DFT results

Task: estimate the GGA-PBEsol result for rhombohedral CoNi$_3$ [R$\bar{3}$m] ((0001) plane strained biaxially by +3%).
Answer: calculated energy gap 0.00 eV

Q: What does GGA-PBEsol give for cubic TaC [Fm$\bar{3}$m] (lattice fixed to that of VC)?
A: The calculated energy gap is 0.00 eV.

Q: What does GLLB-SC give for tetragonal BaCaHfTiO$_6$ [I$\bar{4}$]?
A: The calculated energy gap is 5.20 eV.

Task: estimate the GGA-PBE result for SrAg2As2 [P4/nmm].
Answer: calculated energy gap 0.00 eV

Q: What does DFT-LDA give for trigonal Ga$_2$InN$_3$ [P$\bar{3}$m1] (uniaxial strain ε = -2% along [11$\bar{2}$0]) (remark: doubtful: the gap is so narrow that the bands may be crossed or inverted)?
A: The calculated energy gap is 0.09 eV.

Q: What does vdW-DF give for tetragonal YSc$_2$InN$_4$ [I$\bar{4}$m2] ((110) plane strained biaxially by +2.4%)?
A: The calculated energy gap is 0.60 eV.

Task: estimate the PBE0@PBE result for cubic HfPtSi [F$\bar{4}$3m] ((110) plane strained biaxially by -1%).
Answer: calculated energy gap 2.07 eV

Q: What does DFT-LDA give for CsCuI3 [P63/mmc]?
A: The calculated energy gap is 0.00 eV.

Task: estimate the GW (G₀W₀@PBE) result for 1T-HfSe2 [P-3m1] (+1.6% biaxial strain in the (0001) plane).
Answer: calculated energy gap 1.05 eV
Experimentally, unstrained HfSe2 (P-3m1) has a band gap of 1.1 eV.

Task: estimate the HSE result for rhombohedral LaCo$_2$BiO$_6$ [R32] (lattice fixed to that of LaTi$_2$BiO$_6$).
Answer: calculated energy gap 0.00 eV

Task: estimate the r²SCAN result for trigonal Mo$_2$S$_3$Se [P3m1] (uniaxial strain ε = +2.4% along [1$\bar{1}$00]).
Answer: calculated energy gap 0.66 eV
Experiment gives Mo2S3Se (alloy, P63/mmc) an optical gap of 1.79 eV (1 layer, photoluminescence).

Task: estimate the optB88-vdW result for monoclinic WMoTe$_4$ [P2$_1$/m] ((001) plane strained biaxially by +2.4%).
Answer: calculated energy gap 0.00 eV

Q: What does GW (G₀W₀@PBEsol) give for altaite (PbTe) ((001) plane strained biaxially by -0.5%)?
A: The calculated energy gap is 1.03 eV.
Measurements on unstrained PbTe (rock salt, Fm-3m) find a band gap of 0.32 eV (300 K).

Task: estimate the HSE06@PBE result for tetragonal W$_3$MoO$_{12}$ [I4mm] (at p = 6 GPa).
Answer: calculated energy gap 2.01 eV

Q: What does HSE give for InGaSc2N4 [P-42m] (on the lattice of InGaAl2N4)?
A: The calculated energy gap is 3.25 eV.

Task: estimate the HSE06@PBE result for trigonal LaAgOS [P3m1] ((0001) biaxial strain, ε$_∥$ = +1.6%, ε$_⊥$ = 0).
Answer: calculated energy gap 1.40 eV

Task: estimate the GLLB-SC result for SnSi3C4 [Amm2].
Answer: calculated energy gap 1.79 eV

Q: What does AM05 give for BaCa2F6 [P-3m1] (-1.6% biaxial strain in the (0001) plane)?
A: The calculated energy gap is 6.88 eV.

Task: estimate the PBE0 result for rhombohedral In$_3$Ga$_2$P$_2$As$_3$ [R3m] (at p = 3 GPa).
Answer: calculated energy gap 1.51 eV

Q: What does HSE06@PBE give for monoclinic SiO$_2$ [C2]?
A: The calculated energy gap is 7.48 eV.
In experiments on SiO2 (phase not stated), the band gap is 8.8 eV.

Task: estimate the HSE03 result for CuAu-ordered CuInS2 [P-4m2].
Answer: calculated energy gap 0.93 eV
Experimentally, CuInS2 (chalcopyrite) has a band gap of 1.5 eV (direct, rounded value).

Task: estimate the PBE+D3 result for rhombohedral CdZnTe$_2$ [R3m] ((0001) biaxial strain, ε$_∥$ = -3.6%, ε$_⊥$ = 0).
Answer: calculated energy gap 0.79 eV

Q: What does HSE06@PBE give for orthorhombic SnPbZr$_2$O$_6$ [Pmm2] (uniaxial strain ε = -0.75% along [010])?
A: The calculated energy gap is 2.53 eV.

Task: estimate the HSE06@PBE result for orthorhombic Ta$_2$O$_5$ [Pmmn].
Answer: calculated energy gap 4.01 eV
Experimentally, Ta2O5 (phase not stated) has a band gap of 4.2 eV (300 K).